DFT results

Within HSE06 hybrid DFT, ZnCN$_{2}$ in I$\bar{4}$2d, tetragonal is found to have an average volume per atom of 13.4 Å^3/atom. When ZnCN2 (I-42d) is measured, the volume is 13.16 Å³/atom (293 K, diffraction).

Within r²SCAN+SOC, MgAg$_{2}$Al$_{2}$ in C2/m, monoclinic (under biaxial strain of +1.2% in the (001) plane) is found to have an electronic density of states near the Fermi level (within about 0.2 eV) of 0.235 states/eV per atom and an average of the two in-plane principal stresses (tension taken as positive) of 1.256 GPa.